Calculated properties

We ran r2SCAN on B2 rhodium aluminide [Pm-3m, #221] (-1% uniaxial strain along [111]) and found that its N(E) within ~0.2 eV of E_F is 0.234 states/eV per atom, its mean Fermi velocity ⟨v_F⟩ is 5.682 10⁵ m/s, its unscreened plasma energy averaged over polarisation directions is 4.985 eV, its Drude plasma frequency for light polarized in the basal plane is 4.992 eV, its bare c-axis plasma frequency ω_p,c is 4.971 eV and its direction-averaged resistivity scaling figure of merit (ρ_0λ) is 17.23 10⁻¹⁶ Ω m².

When tantalum phosphide (TaP) [P-6m2, #187] is calculated with PBE, the N(E) within ~0.2 eV of E_F is 0.155 states/eV per atom and the mean Fermi velocity ⟨v_F⟩ is 3.538 10⁵ m/s.

We ran PBEsol on LaRhSi3 [I4mm, #107] and found that its N(E) within ~0.2 eV of E_F is 0.354 states/eV per atom, its unscreened plasma energy averaged over polarisation directions is 4.118 eV, its Drude plasma frequency for light polarized in the basal plane is 4.277 eV, its bare c-axis plasma frequency ω_p,c is 3.780 eV, its direction-averaged resistivity scaling figure of merit (ρ_0λ) is 16.96 10⁻¹⁶ Ω m² and its resistivity–mean free path product in the basal plane is 15.98 10⁻¹⁶ Ω m².

Measurements on unstrained TaC (Fm-3m) find a plasma energy of 7.9 eV (fit to optical phase data). We ran PBEsol on rock-salt TaC [Fm-3m] (-0.8% biaxial strain in the (001) plane) and found that its N(E) within ~0.2 eV of E_F is 0.309 states/eV per atom, its mean Fermi velocity ⟨v_F⟩ is 9.693 10⁵ m/s, its unscreened plasma energy averaged over polarisation directions is 8.407 eV, its Drude plasma frequency for light polarized in the basal plane is 8.442 eV, its bare c-axis plasma frequency ω_p,c is 8.338 eV and its direction-averaged resistivity scaling figure of merit (ρ_0λ) is 6.819 10⁻¹⁶ Ω m².

When Cd3SnTe4 [P4/mmm, #123] is calculated with LAK, the N(E) within ~0.2 eV of E_F is 0.205 states/eV per atom.

We ran PBEsol on CSi3 [Fmm2, #42] and found that its N(E) within ~0.2 eV of E_F is 0.261 states/eV per atom and its mean Fermi velocity ⟨v_F⟩ is 6.532 10⁵ m/s.

We ran PBE+D3(BJ) on beryllium (Be) [P63/mmc, #194] (-1.2% uniaxial strain along [0001]) and found that its N(E) within ~0.2 eV of E_F is 0.050 states/eV per atom.

We ran PBE+D3(BJ) on cubic lanthanum dihydride and found that its N(E) within ~0.2 eV of E_F is 0.318 states/eV per atom, its mean Fermi velocity ⟨v_F⟩ is 5.074 10⁵ m/s, its Hill-averaged shear modulus G_H is 33.42 GPa, its polycrystalline Young's modulus (Hill) is 85.71 GPa, its elastic modulus C11 is 91.46 GPa and its elastic modulus C12 is 52.75 GPa.

We ran RPBE+D3 on Sr2CaN2 [I4/mmm, #139] and found that its N(E) within ~0.2 eV of E_F is 0.682 states/eV per atom.

When LiAuGe [P63/mmc, #194] is calculated with PBE+D3(BJ), the N(E) within ~0.2 eV of E_F is 0.278 states/eV per atom.

When TiAu2Al [Fm-3m, #225] (on the lattice of TiCu2Al) is calculated with PBEsol, the N(E) within ~0.2 eV of E_F is 0.477 states/eV per atom and the mean Fermi velocity ⟨v_F⟩ is 5.328 10⁵ m/s.

We ran revPBE on zinc(II) selenide (ZnSe) [P63/mmc, #194] (remark: doubtful) and found that its N(E) within ~0.2 eV of E_F is 0.077 states/eV per atom.

We ran PBE+SOC on Nb2TaC3 [P-3m1, #164] and found that its N(E) within ~0.2 eV of E_F is 0.323 states/eV per atom.

We ran r2SCAN on AuAg2In [P-6m2, #187] (remark: doubtful) and found that its N(E) within ~0.2 eV of E_F is 0.308 states/eV per atom and its mean Fermi velocity ⟨v_F⟩ is 9.071 10⁵ m/s.

When HfNbC2 [P-3m1] (on the lattice of TaNbC2) is calculated with PBE, the N(E) within ~0.2 eV of E_F is 0.322 states/eV per atom and the mean Fermi velocity ⟨v_F⟩ is 5.384 10⁵ m/s.

We ran LDA on full-Heusler LuNi2Sn and found that its N(E) within ~0.2 eV of E_F is 0.619 states/eV per atom and its mean Fermi velocity ⟨v_F⟩ is 4.042 10⁵ m/s.

We ran PBEsol on TaNbCN [P3m1, #156] and found that its N(E) within ~0.2 eV of E_F is 0.599 states/eV per atom, its mean Fermi velocity ⟨v_F⟩ is 3.386 10⁵ m/s, its unscreened plasma energy averaged over polarisation directions is 4.358 eV, its Drude plasma frequency for light polarized in the basal plane is 3.956 eV, its bare c-axis plasma frequency ω_p,c is 5.068 eV and its direction-averaged resistivity scaling figure of merit (ρ_0λ) is 11.05 10⁻¹⁶ Ω m².

We ran BLYP on tungsten phosphide (WP) [I41md, #109] and found that its N(E) within ~0.2 eV of E_F is 0.600 states/eV per atom and its mean Fermi velocity ⟨v_F⟩ is 4.275 10⁵ m/s.

When B2 IrAl is calculated with optB86b-vdW (remark: doubtful), the N(E) within ~0.2 eV of E_F is 0.283 states/eV per atom.

When Nb2ZrC [P63/mmc, #194] is calculated with r2SCAN, the N(E) within ~0.2 eV of E_F is 0.937 states/eV per atom.

We ran MS2 on Heusler NbRu2Al and found that its N(E) within ~0.2 eV of E_F is 0.046 states/eV per atom.

When TaW2 [P-3m1] is calculated with r2SCAN, the N(E) within ~0.2 eV of E_F is 0.429 states/eV per atom, the mean Fermi velocity ⟨v_F⟩ is 7.386 10⁵ m/s, the unscreened plasma energy averaged over polarisation directions is 7.165 eV, the Drude plasma frequency for light polarized in the basal plane is 7.163 eV, the bare c-axis plasma frequency ω_p,c is 7.171 eV and the direction-averaged resistivity scaling figure of merit (ρ_0λ) is 9.084 10⁻¹⁶ Ω m².

When AuCuAl2 [P2/m, #10] is calculated with PBE, the N(E) within ~0.2 eV of E_F is 0.319 states/eV per atom, the mean Fermi velocity ⟨v_F⟩ is 9.256 10⁵ m/s, the Hill-averaged shear modulus G_H is 27.53 GPa, the polycrystalline Young's modulus (Hill) is 75.99 GPa, the Poisson's ratio from the Hill-averaged bulk and shear moduli is 0.380 and the longitudinal acoustic velocity (polycrystalline average) is 4.112 km s⁻¹.

When B2 ruthenium aluminide (-1.6% uniaxial strain along [110]) is calculated with r2SCAN, the N(E) within ~0.2 eV of E_F is 0.737 states/eV per atom, the mean Fermi velocity ⟨v_F⟩ is 5.897 10⁵ m/s, the unscreened plasma energy averaged over polarisation directions is 8.098 eV, the direction-averaged resistivity scaling figure of merit (ρ_0λ) is 5.516 10⁻¹⁶ Ω m², the E(ε) − E(0) is 3.459 meV per atom and the axial stress under uniaxial loading (tensile positive) is -5.248 GPa.

When IrCuIn2 [P4/mmm, #123] is calculated with r2SCAN, the N(E) within ~0.2 eV of E_F is 0.508 states/eV per atom, the mean Fermi velocity ⟨v_F⟩ is 4.601 10⁵ m/s, the unscreened plasma energy averaged over polarisation directions is 4.841 eV, the Drude plasma frequency for light polarized in the basal plane is 4.905 eV, the bare c-axis plasma frequency ω_p,c is 4.711 eV and the direction-averaged resistivity scaling figure of merit (ρ_0λ) is 12.87 10⁻¹⁶ Ω m².

As measured, Pt (Fm-3m) has a plasma energy of 6.6 eV (300 K, infrared Drude fit). We ran r2SCAN on platinum (Pt) and found that its N(E) within ~0.2 eV of E_F is 1.742 states/eV per atom, its mean Fermi velocity ⟨v_F⟩ is 4.294 10⁵ m/s, its unscreened plasma energy averaged over polarisation directions is 8.846 eV and its direction-averaged resistivity scaling figure of merit (ρ_0λ) is 3.605 10⁻¹⁶ Ω m².

We ran r2SCAN on α-tin [Fd-3m, #227] (+2.25% biaxial strain in the (110) plane) and found that its N(E) within ~0.2 eV of E_F is 0.051 states/eV per atom, its E(ε) − E(0) is 9.348 meV per atom and its mean in-plane stress (negative in compression) is 1.826 GPa.

When IrPtNiAl3 [P4mm, #99] is calculated with PBEsol, the N(E) within ~0.2 eV of E_F is 0.314 states/eV per atom, the Hill-averaged shear modulus G_H is 75.12 GPa, the polycrystalline Young's modulus (Hill) is 200.9 GPa, the elastic modulus C11 is 287.5 GPa, the elastic modulus C12 is 151.3 GPa and the elastic modulus C13 is 186.6 GPa.

We ran r2SCAN on bcc chromium metal (at 4 GPa) and found that its N(E) within ~0.2 eV of E_F is 0.609 states/eV per atom and its mean Fermi velocity ⟨v_F⟩ is 5.755 10⁵ m/s.

When CaCu5-type YCu5 [P6/mmm] is calculated with PBE, the N(E) within ~0.2 eV of E_F is 0.558 states/eV per atom.

We ran PBE on TaMo [P4/nmm, #129] and found that its N(E) within ~0.2 eV of E_F is 0.608 states/eV per atom and its mean Fermi velocity ⟨v_F⟩ is 7.057 10⁵ m/s.

We ran PBEsol on MoRuN [P4/nmm, #129] and found that its N(E) within ~0.2 eV of E_F is 0.675 states/eV per atom, its unscreened plasma energy averaged over polarisation directions is 5.897 eV, its Drude plasma frequency for light polarized in the basal plane is 6.623 eV, its bare c-axis plasma frequency ω_p,c is 4.074 eV, its direction-averaged resistivity scaling figure of merit (ρ_0λ) is 6.873 10⁻¹⁶ Ω m² and its resistivity–mean free path product in the basal plane is 5.545 10⁻¹⁶ Ω m².